Zn2HfO4 (P4122), temperature: 300 / r2SCAN meta-GGA / largest principal value of the r2SCAN BTE lattice thermal conductivity tensor at 300 K 4.34 W/(m K) / isotope-pure κph at T = 300 K, averaged over directions (BTE, r2SCAN) 4.09 W/(m K) / Γ_4ph/Γ_total of heat-carrying phonons at 300 K (r2SCAN, BTE) 15.2 % / Λ at κ_cum/κL = 0.5 (r2SCAN phonon BTE, 300 K) 82.4 nm / κ_lat along the a axis at 300 K from the phonon Boltzmann equation in r2SCAN 3.93 W/(m K) / BTE-calculated b-direction phonon thermal conductivity κph at 300 K in r2SCAN 3.93 W/(m K)
HfZr4N (C2/c), (10-1) surface / r2SCAN meta-GGA / WF 3.2 eV
D019 MoIr3 / r2SCAN meta-GGA / formation energy per atom -0.4 eV/atom
Tl3MnO4 (P63) / r2SCAN meta-GGA / ρ_calc 7.26 g/cm3 / formation energy ΔEcp relative to the most competing phases -12 meV per atom / cohesive energy (E_coh) 3.83 eV/atom
Ga2AlN3 (Imm2) / r²SCAN+D4 / calculated band-gap energy 3.0 eV; vs experiment: Ga2AlN3 (alloy, P63mc): band gap 4.09 eV (film, photoluminescence peak)
langasite-type La3Zn3Ge2SbO14 / r2SCAN meta-GGA / formation energy per atom -2.4 eV/atom
La2SeCl2 (R-3m) / anisotropic Eliashberg theory in PBEsol / anisotropic Eliashberg Tc 0.0 K
ZnGaAsTe (R3m) / HSE06+D3 / magnetic moment 0.0 μB/atom
FeNiAl5 (Amm2) / r2SCAN meta-GGA / r2SCAN plasma frequency 1.90 eV / line resistivity at 8 nm linewidth and 300 K (square cross-section, r2SCAN) 69.7 μΩ-cm / ρph(77 K) from Ziman's formula with r2SCAN 5.44 μΩ-cm / Drude relaxation time at 300 K (r2SCAN) 27.2 fs / temperature coefficient of the phonon-limited resistivity at 300 K in r2SCAN 0.391 % per K / ρ_max/ρ_min over crystal directions in r2SCAN 2.36
zirconium thallium carbide MAX phase / GGA-PBEsol / electron-phonon resistivity at 300 K along the direction of highest conductivity 9.93 μΩ-cm / resistivity anisotropy ρ_max/ρ_min 5.70 / phonon contribution to the electrical resistivity at 77 K (Ziman formula) 1.89 μΩ-cm / relative temperature coefficient of the electron-phonon resistivity, d(ln ρ)/dT, at 300 K 0.394 % per K / electron mean free time in the Drude model at 300 K 24.9 fs / ħω_p (PBEsol) 3.79 eV
LaTiN2 (Pmmn) / r2SCAN meta-GGA / formation energy per atom -1.7 eV/atom
Na2SiSe3 (Cmc21) / AMSET without the carriers' screening of phonons (r²SCAN's bands fitted to HSE06's, with spin-orbit coupling) / electron mobility at 600 K (AMSET) 8 cm2/V·s / maximum n-type power factor at 600 K (AMSET) 3.4 μW/(cm K²) / Seebeck coefficient calculated with AMSET at 600 K and an electron concentration of 10¹⁹ cm⁻³ -363 μV K⁻¹ / peak dimensionless figure of merit for electron carriers at 600 K with an assumed phonon thermal conductivity κph 0.18 / AMSET electron mobility along the second-best axis at 600 K 8 cm2/V·s / 1/τ_POP (electrons, pure crystal, 600 K) 305.5 per ps
MgZrN2 (I41/amd) / PBEsol, with HSE06's band energies / acoustic-mode share of the resistance to electron transport, to the nearest 5 percent 5 % / electron transport lifetime τtr 84 fs / electron mobility along the highest-mobility axis (full matrix elements) 700 cm2/V·s / n-type Seebeck coefficient magnitude predicted by that model for 10¹⁸ carriers/cm³ 320 μV K⁻¹ / n-type density-of-states effective mass from HSE06 bands 0.38 mₑ / ρ_acoustic/ρ_total for holes, to the nearest 5% 10 %
α-Ga2O3 (R-3c) / Boltzmann equation in r²SCAN / wave-like tunneling fraction of the lattice thermal conductivity at 300 K from the Boltzmann transport equation with r2SCAN 4.00 % / ratio of maximum to minimum directional lattice thermal conductivity at 300 K from the Boltzmann transport equation with the r2SCAN functional 1.20 / κ_lat along the lowest-conductivity axis (T = 300 K, BTE, r²SCAN) 14.16 W/(m K) / mean relative phonon linewidth at 300 K (BTE, r2SCAN) 2.00 % / directionally averaged lattice thermal conductivity κL at 300 K from the r2SCAN phonon BTE 15.08 W/(m K) / average lattice thermal conductivity at 300 K for a grain size of 20 nm (r2SCAN) 5.76 W/(m K); vs experiment: Ga2O3 (β, C2/m): thermal conductivity 0.2 W/(cm K)
Y2Rh (Pnma), treated as non-magnetic / r2SCAN meta-GGA / ρ_calc 6.32 g/cm3 / cohesive energy (E_coh) 5.19 eV/atom / density of states at the Fermi level 0.942 per eV per atom
Sr3Nb2O8 (R-3m), (10-11) surface plane, terminated at a different atomic plane / r²SCAN+rVV10 / surface formation energy 1.3 J/m2
HfZr2C (R-3m), (0001) surface plane / r2SCAN meta-GGA / surface formation energy 1.8 J/m2
mercurous tungstate (C2/c) / AMSET without the carriers' screening of phonons (r²SCAN's bands fitted to HSE06's, with spin-orbit coupling) / polar optical phonon (POP) fraction of intrinsic hole scattering at 900 K 91 % / p-type power factor anisotropy at 900 K (AMSET, best-axis peak over worst-axis value at the same doping) 3.2 / maximum p-type power factor along the best axis at 900 K from AMSET 5.9 μW/(cm K²) / electrical conductivity σ computed with AMSET for 10¹⁹ cm⁻³ hole doping at 900 K 3 S/cm / AMSET carrier mobility at a p-type doping level of 10¹⁹ cm⁻³ and T = 900 K 2 cm2/V·s
Cd2Sn2AsP3 (C2) / r2SCAN meta-GGA / magnetic moment 0.0 μB/atom
RbSbTeO6 (Imma), temperature: 300 / r2SCAN meta-GGA / largest principal value of the r2SCAN BTE lattice thermal conductivity tensor at 300 K 3.43 W/(m K) / isotope-pure κph at T = 300 K, averaged over directions (BTE, r2SCAN) 3.12 W/(m K) / Γ_4ph/Γ_total of heat-carrying phonons at 300 K (r2SCAN, BTE) 27.0 % / Λ at κ_cum/κL = 0.5 (r2SCAN phonon BTE, 300 K) 7.8 nm / κ_lat along the a axis at 300 K from the phonon Boltzmann equation in r2SCAN 2.89 W/(m K) / BTE-calculated b-direction phonon thermal conductivity κph at 300 K in r2SCAN 3.43 W/(m K)
HgZnSn2As4 (I-4) / r²SCAN+rVV10 / Λ at κ_cum/κL = 0.5 (r2SCAN phonon BTE, 300 K) 136.4 nm / Γ_4ph/Γ_total of heat-carrying phonons at 300 K (r2SCAN, BTE) 23.0 %
ordered CsTe0.5Se1.5 (P21/c), (10-2) surface plane / r²SCAN+rVV10 / surface formation energy 0.2 J/m2
RbUO3 (Pm-3m) / r²SCAN+rVV10 / bulk modulus B 148 GPa
AgMg2GaS4 (I-42m) / r2SCAN meta-GGA / magnetic moment 0.0 μB/atom
RuMo2Se4 (P-1), (100) surface plane / r2SCAN meta-GGA / surface formation energy 0.3 J/m2
RbHgCl3 (Pnma) / r²SCAN+rVV10 / formation energy per atom -1.4 eV/atom
Li7In2 (P-3m1) / r2SCAN meta-GGA / shear modulus G 12 GPa / Young modulus 30 GPa
Co3Ga (P63/mmc) / r2SCAN meta-GGA / cell volume per atom 11 Å³ per atom
CuGa2AsTe2 (I-4m2), (116) surface / r2SCAN meta-GGA / surface formation energy 0.5 J/m2
Tb5S7 (C2/m), (101) surface plane / r²SCAN+rVV10 / WF 4.0 eV
chalcopyrite silver aluminum telluride, temperature: 300, mass of: Ag, mass: 6.9 / Boltzmann equation in r²SCAN+rVV10, with Ag's mass set to 6.9 / κl,avg (300 K, BTE, r2SCAN, mass of one element modified) 3.66 W/(m K) / maximum directional κL at 300 K from the r2SCAN phonon Boltzmann transport equation with one element's mass modified 3.81 W/(m K) / r2SCAN BTE phonon thermal conductivity κph in the direction of poorest heat conduction at 300 K, with one element assigned a different mass 3.36 W/(m K) / lattice thermal conductivity anisotropy κ_max/κ_min at 300 K with one element's mass changed (BTE, r2SCAN) 1.13 / mean phonon thermal conductivity of the isotopically pure crystal at 300 K from the Boltzmann transport equation in r2SCAN, with the mass of one element altered 3.73 W/(m K) / mean fractional linewidth ⟨Γ/ω⟩ at T = 300 K from the phonon BTE (r2SCAN, one element assigned a different mass) 3.56 %
CrCoB3 (Cmcm) / r2SCAN meta-GGA / highest magnetic moment on any atom 1.68 μ_B / μ_0M_s 0.00 T / magnitude of the spin polarisation P at the Fermi energy 0.00 % / energy advantage of parallel spin alignment over the best alternative arrangement -34 meV per magnetic atom